Computed values

Calculations on monoclinic AlB₄N₃P₂ (Cm) with r²SCAN yield a calculated band gap Eg of 1.06 eV.

Calculations on trigonal GaAl₂BN₄ (P3m1) (pressurized to 3 GPa) with HSE06@PBE yield a calculated band gap Eg of 4.96 eV.

Calculations on Pt2AuAg (P2/m) with AM05 yield a calculated band gap Eg of 0.00 eV.

Calculations on orthorhombic GeSiO₄ (Cmmm) (pressurized to 6 GPa) with HSE06@PBE yield a calculated band gap Eg of 5.49 eV.

Calculations on rhombohedral lanthanum yttrium aluminum oxide (LaYAl₂O₆) (R32) (+1.6% biaxial (0001) strain at constant perpendicular cell length) with GGA-PBEsol yield a calculated band gap Eg of 4.51 eV.

Calculations on orthorhombic zinc metasilicate (ZnSiO₃) (Ibam) (uniaxially strained by +1% along [010]) with LDA yield a calculated band gap Eg of 3.49 eV.

Calculations on SnSiGe2 (P3m1) (at 6 GPa) with rSCAN yield a calculated band gap Eg of 0.00 eV.

Calculations on willemite-II Si3N4 (I-43d) (+3% biaxial strain in the (111) plane) with WC yield a calculated band gap Eg of 3.38 eV. When unstrained Si3N4 (amorphous) is measured, the band gap is 5.0 eV (298 K).

Calculations on orthorhombic lead scandium niobate (Pb₂ScNbO₆) (Pmm2) with r2SCAN+rVV10 yield a calculated band gap Eg of 2.72 eV. In the lab, Pb2ScNbO6 (alloy, Pm-3m) shows a band gap of 3.2 eV (optical absorption edge).

Calculations on InGaO3 (R3c) with HSE06@PBE yield a calculated band gap Eg of 3.00 eV. In the lab, InGaO3 (β-Ga2O3 type, C2/m) shows a band gap of 3.3 eV (approximate).

With r²SCAN, we obtain for trigonal Cd₃SSeTe (P3m1) a calculated band gap Eg of 0.00 eV.

Calculations on antifluorite sodium telluride with r2SCAN+rVV10 yield a calculated band gap Eg of 2.63 eV.

With GW (G0W0@PBE), we obtain for tetragonal zirconium hafnium oxide (ZrHfO₄) (I-4m2) (fixed ZrTiO₄ cell) a calculated band gap Eg of 6.03 eV.

Calculations on rhombohedral Ga₄As₃Sb (R3m) (-2.4% equibiaxial strain in (0001)) with HSE yield a calculated band gap Eg of 0.50 eV. Experiment gives GaAs0.75Sb0.25 (alloy, F-43m) a band gap of 1.08 eV (film, 300 K, photoemission).

Calculations on trigonal ZrSi₄C₃Ge₂ (P3m1) with GFN1-xTB (tight binding) yield a calculated band gap Eg of 0.00 eV.

With GGA-PBEsol, we obtain for rhombohedral C₃Si₃N₈ (R3) a calculated band gap Eg of 1.80 eV.

Calculations on bcc niobium (+1.5% biaxial (001) strain at constant perpendicular cell length) with WC yield a calculated band gap Eg of 0.00 eV. In experiments on unstrained Nb (Im-3m), the band gap is 0 eV (a metal, no gap).

With GGA-PBE, we obtain for B2 ScRu (Pm-3m) (+1% equibiaxial strain in (111)) a calculated band gap Eg of 0.00 eV.

Calculations on tetragonal lanthanum cobalt oxide (La₂CoO₄) (I4/mmm) with LDA yield a calculated band gap Eg of 0.00 eV.

Calculations on orthorhombic Zr₂N₂ClBr (Pmm2) (-0.8% equibiaxial strain in (001)) with HSE06@PBE yield a calculated band gap Eg of 3.21 eV.

With GGA-PBEsol, we obtain for cubic rubidium potassium titanium chloride (RbKTiCl₆) (F-43m) a calculated band gap Eg of 2.08 eV.

Calculations on MgZn3O4 (Cm) (at 2.5 GPa) with GGA-PBEsol yield a calculated band gap Eg of 1.27 eV. As measured, MgZn3O4 (alloy, P63mc) has a band gap of 3.83 eV (film, optical absorption).

Calculations on monoclinic Ga₂SeS (P2₁/m) with PBE+D3(BJ) yield a calculated band gap Eg of 0.94 eV.

Calculations on monoclinic SiGe₅N₈ (Pm) (+1.5% strain along [001], no Poisson relaxation) with HSE06@PBE yield a calculated band gap Eg of 3.83 eV.

Calculations on rhombohedral scandium gallium oxide (ScGaO₃) (R3c) with GW (G0W0@PBE) yield a calculated band gap Eg of 5.23 eV.

With HSE, we obtain for KScHf2O6 (Amm2) a calculated band gap Eg of 5.32 eV.

Calculations on CsCl-type ruthenium monosilicide (Pm-3m) (+2% equibiaxial strain in (001)) with optB88-vdW yield a calculated band gap Eg of 0.00 eV. Experiment gives unstrained RuSi (P213) a band gap of 0.26 eV (electrical transport).

Calculations on orthorhombic Cd₃ZnS₂Se₂ (Cmm2) with PBEsol+SOC yield a calculated band gap Eg of 0.75 eV.

Calculations on cubic Li-Al compound LiAl₂ (Fm-3m) (fixed AuAl₂ cell) with MS2 yield a calculated band gap Eg of 0.00 eV.

With GGA-PBEsol, we obtain for rhombohedral lanthanum bismuth iron oxide (LaBiFe₂O₆) (R32) a calculated band gap Eg of 0.00 eV. Experimentally, LaBiFe2O6 (orthorhombic perovskite, Pnma) has a band gap of 2.17 eV (ceramic, UV-Vis-NIR diffuse reflectance).

With HSE, we obtain for tetragonal InAlPAs (P-4m2) (fixed InGaPAs cell) a calculated band gap Eg of 1.58 eV.

With HSE, we obtain for rhombohedral Sn₂SeTe (R-3m) (remark: doubtful: the step to a band edge, which was taken from another method's bands, may not hold here) a calculated band gap Eg of 0.00 eV.